First-principles data

We ran PBEsol on Hf2Cu2AlSiAs2 [P-4m2] and found that its near-Fermi-level density of states (DOS, window half-width ≈ 0.2 eV) is 0.211 states/eV per atom, its Hill shear modulus is 78.54 GPa, its isotropic Young's modulus in the Voigt–Reuss–Hill (VRH) scheme is 197.4 GPa, its C11 is 238.1 GPa, its C12 is 111.1 GPa and its C13 is 89.07 GPa. When W2Ta3C5 [R-3m] is calculated with r2SCAN, the near-Fermi-level density of states (DOS, window half-width ≈ 0.2 eV) is 0.377 states/eV per atom. We ran PBEsol on CoIn [Pm-3m] and found that its calculated band gap is 0.00 eV. When Zr4Pt2NiPd [Pm] (-0.8% biaxial strain in the (001) plane) is calculated with r2SCAN, the average volume per atom is 18.4 Å³ per atom. When Co8NiAg [P3m1] is calculated with r2SCAN, the net magnetic moment μ is 1.48 μ_B/atom. We ran MACE-MPA-0 (machine-learned potential) on CdZn2Te3 [P3m1] and found that its average volume per atom is 32.1 Å³ per atom. We ran PET-OMat-S (machine-learned potential) on Ti3Ga4 [Immm] and found that its average volume per atom is 16.1 Å³ per atom. We ran r2SCAN on Sc4PSeS2 [P2/m] (+1% biaxial strain in the (100) plane) and found that its maximum first-shell bond length around selenium is 2.753 angstrom and its ε_⊥ (normal to the (100) plane) is -0.844 %. When Pb3Hg3S2Te4 [P4mm] is calculated with PBEsol, the heat of formation is -0.18 eV per atom. When TaSe5 [Cmcm] (-0.5% biaxial strain in the (100) plane) is calculated with mBEEF, the near-Fermi-level density of states (DOS, window half-width ≈ 0.4 eV) is 0.319 states/eV per atom. We ran r2SCAN on Zn4C [Pm-3m] and found that its heat of formation is 0.60 eV per atom. When CoRu2Ni [P4/mmm] is calculated with LDA, the calculated band gap is 0.00 eV. When Ba2Mg2AsSbF2 [P4mm] is calculated with optB88-vdW, the average electron effective mass is 0.35 m_e. When Ga2HfO5 [Cmcm] is calculated with SevenNet-l3i5 (machine-learned potential), the lowest zone-center optical phonon frequency (negative if imaginary) is 49.26 cm⁻¹. When wolframite-type MgMoO4 [P2/c] is calculated with PET-MAD-S 1.6 (machine-learned potential), the average volume per atom is 10.9 Å³ per atom. As measured, MgMoO4 (C2/m) has a volume of 13.23 Å³/atom (293 K, diffraction). When SrRhIrGe2 [I-4m2] (+1% biaxial strain in the (110) plane) is calculated with PET-MAD-S 1.6 (machine-learned potential), the strain energy is 2.164 meV/atom and the average of the two in-plane principal stresses (tension taken as positive) is 1.802 GPa. We ran r2SCAN on SnSO3 [P2_1/m] and found that its calculated band gap is 3.29 eV. We ran HSE06+D3(BJ) on SrBi4O6Br2 [I4/mmm] (remark: doubtful) and found that its calculated band gap is 0.62 eV. We ran r²SCAN+D3(BJ) on WSe2 [P-6m2] (+3% biaxial strain in the (0001) plane) and found that its calculated min. direct gap is 1.287 eV. Experimentally, unstrained WSe2 (2H, P63/mmc) has a smallest direct gap of 1.71 eV (77 K, A exciton transition energy, exciton binding not added). When ZrTiSi2 [Pmm2] (at 9 GPa) is calculated with r2SCAN, the unit cell dimension a is 3.712 angstrom, the b-axis lattice constant is 7.646 angstrom, the length of lattice vector c is 8.578 angstrom, the density is 5.326 g/cm^3, the average nearest-neighbor distance is 2.646 angstrom and the minimum distance from Ti to its nearest neighbors is 2.602 angstrom. When AlB4NP4 [R3m] (at 5 GPa) is calculated with HISS, the near-Fermi-level density of states (DOS, window half-width ≈ 0.2 eV) is 0.109 states/eV per atom. When NpSb2 [Cmce] is calculated with MACE-MPA-0 (machine-learned potential), the average volume per atom is 27.3 Å³ per atom. When 1T-NbSe2 is calculated with r²SCAN+D3(BJ), the average volume per atom is 21.8 Å³ per atom. Experiment gives NbSe2 (P-6m2) a volume of 21.56 Å³/atom (diffraction). When La3Pd2Ge4 [C2/m] (-0.5% uniaxial strain along [010]) is calculated with MVS, the calculated band gap is 0.00 eV.